Calculated properties

TaLaO₄ (C2/c) / DFT-r2SCAN / electronic permittivity 4.31 / ionic permittivity 17.9 / refractive index 2.08 / birefringence 0.102 / reflectance below the gap 0.122 / electronic polarisability 10.4 Å³ per formula unit [measured: TaLaO4 (monoclinic P21/c): electronic permittivity = 4.63 (ceramic, 300 K, infrared reflectivity fit)]
foordite (Nb₂SnO₆) / DFT-r2SCAN / highest phonon frequency 912 cm-1 / highest longitudinal phonon frequency at gamma 902 cm-1 / mean phonon frequency 346 cm-1 / Debye temperature of the mean phonon frequency 664 K / widest phonon gap 0 cm-1 / zero point energy 64.4 meV/atom
Tl₃KRb₂Cl₆ (C2/m) / r2SCAN+rVV10 (remark: without LO-TO splitting) / highest zone-center phonon frequency 157 cm⁻¹
Na2C2O4N8·3H2O (C2) / DFT-r2SCAN / largest longitudinal e 0.12 C/m² / size of hydrostatic d 0.4 pC/N / largest thickness coupling k2 0.5 % / largest clamped film e31f 0.18 C/m² / largest harvesting figure 0.81 GPa
TaFeNi₂O₆ (R3) / r2SCAN+U and HSE06 / elastic constant (C15) -0.3 GPa
RhF₃ (R3̄c), conduction-band electrons / r2SCAN + SOC (remark: The undoped crystal's own electrons and holes change the coefficient by 10 μV/K or more up to 10¹⁸ per cm³ at 900 K, and the second set's often at heavier doping and lower temperature too. Those values hang on the gap, and on giving electrons and holes the same relaxation time. r2SCAN usually makes a gap too narrow. HSE06 gives these bands a gap of 3.12 eV) / Seebeck coefficient at 900 K (doping 1e+18 per cm³) -782 μV/K / Seebeck coefficient at 900 K (doping 1e+19 per cm³) -692 μV/K / Seebeck coefficient at 900 K (doping 1e+20 per cm³) -495 μV/K / Seebeck coefficient at 900 K (doping 1e+21 per cm³) -296 μV/K
AlSc₃O₆ (R3̄), conduction-band electrons / r2SCAN + SOC / highest power factor over relaxation time (300 K) 12 ×10¹⁰ W/(m K² s) / highest power factor over relaxation time (600 K) 24 ×10¹⁰ W/(m K² s) / highest power factor over relaxation time (900 K) 29 ×10¹⁰ W/(m K² s)
double perovskite TaInBa₂O₆, hole carriers / r2SCAN + SOC / Seebeck coefficient at 300 K (doping 1e+18 per cm³) 748 μV/K / Seebeck coefficient at 300 K (doping 1e+19 per cm³) 550 μV/K / Seebeck coefficient at 300 K (doping 1e+20 per cm³) 353 μV/K / Seebeck coefficient at 300 K (doping 1e+21 per cm³) 166 μV/K
Bi4VTe7 (P-3m1), at 300 K / r2SCAN+rVV10 / median speed (heat carriers along the worst direction) 0.85 km/s / median lifetime (heat carriers along the worst direction) 79 ps
ThCaBr₆ (Pmma), conduction-band electrons / HSE06 + SOC / Seebeck coefficient at 900 K (doping 1e+18 per cm³) -663 μV/K / Seebeck coefficient at 900 K (doping 1e+19 per cm³) -465 μV/K / Seebeck coefficient at 900 K (doping 1e+20 per cm³) -266 μV/K / Seebeck coefficient at 900 K (doping 1e+21 per cm³) -78 μV/K
Ba₃SiO (Imma) / r2SCAN+rVV10 (remark: has imaginary modes; without LO-TO splitting) / highest zone-center phonon frequency 318 cm⁻¹
Ga2GeO5 (Cmcm), at 300 K / DFT-r2SCAN / frequency below which heat is carried (50%) 72 cm-1 / frequency below which heat is carried (90%) 294 cm-1
ilmenite NaBiO3 (R-3), at 600 K / DFT-r2SCAN / median speed (heat carriers along the best direction) 1.9 km/s / median lifetime (heat carriers along the best direction) 5.2 ps
HgCu₂O₄ (I4₁/a), hole carriers / HSE06 + SOC / Seebeck coefficient at 900 K (doping 1e+18 per cm³) 829 μV/K / Seebeck coefficient at 900 K (doping 1e+19 per cm³) 644 μV/K / Seebeck coefficient at 900 K (doping 1e+20 per cm³) 446 μV/K / Seebeck coefficient at 900 K (doping 1e+21 per cm³) 250 μV/K
AuHf (P4/nmm) / DFT-r2SCAN / superconducting temperature at other mu star (0.10) 0.00 K / superconducting temperature at other mu star (0.16) 0.00 K
ThTl₃F₇ (Cmcm) / DFT-r2SCAN / vibrational free energy (50 K) 29 meV/atom / vibrational free energy (100 K) 23 meV/atom / vibrational free energy (200 K) -2 meV/atom / vibrational free energy (298 K) -37 meV/atom / vibrational free energy (600 K) -187 meV/atom / vibrational free energy (1000 K) -445 meV/atom
Zr₉Se₂ (I4₁/amd) / DFT-r2SCAN / formation energy -0.6 eV per atom
CdSO₄·H₂O (P2₁/c) / DFT-r2SCAN / rms displacement along one axis at 0 K (Cd) 0.042 Å / rms displacement along one axis at 0 K (H) 0.130 Å / rms displacement along one axis at 0 K (S) 0.045 Å / rms displacement along one axis at 0 K (O) 0.066 Å
alpha′-Ga₂S₃ (Cc), hole carriers / HSE06 + SOC / Seebeck coefficient at 600 K (doping 1e+18 per cm³) 699 μV/K / Seebeck coefficient at 600 K (doping 1e+19 per cm³) 501 μV/K / Seebeck coefficient at 600 K (doping 1e+20 per cm³) 306 μV/K / Seebeck coefficient at 600 K (doping 1e+21 per cm³) 124 μV/K
HfSeS (P3m1) / r2SCAN+rVV10 / mean on site force constant (Hf) 175 N/m / mean on site force constant (Se) 130 N/m / mean on site force constant (S) 134 N/m
ZrGeO4 (I41/amd) / DFT-r2SCAN / rms displacement along one axis at 298 K (Zr) 0.055 Å / rms displacement along one axis at 298 K (Ge) 0.056 Å / rms displacement along one axis at 298 K (O) 0.081 Å
Nb₇BaO₉ (P4/mmm), at a temperature of 300 K / DFT-r2SCAN / median free path (heat carriers) 25 nm / median speed (heat carriers) 2.7 km/s / median lifetime (heat carriers) 10 ps
TaCu₂AgS₄ (P4̄2m) / r2SCAN + SOC / undoped conductivity over relaxation time (900 K) 3.8e-05 ×10¹⁸ per Ω m s
delta1-ZnLiPO₄, hole carriers / HSE06 + SOC / Seebeck coefficient at 300 K (doping 1e+18 per cm³) 728 μV/K / Seebeck coefficient at 300 K (doping 1e+19 per cm³) 530 μV/K / Seebeck coefficient at 300 K (doping 1e+20 per cm³) 333 μV/K / Seebeck coefficient at 300 K (doping 1e+21 per cm³) 151 μV/K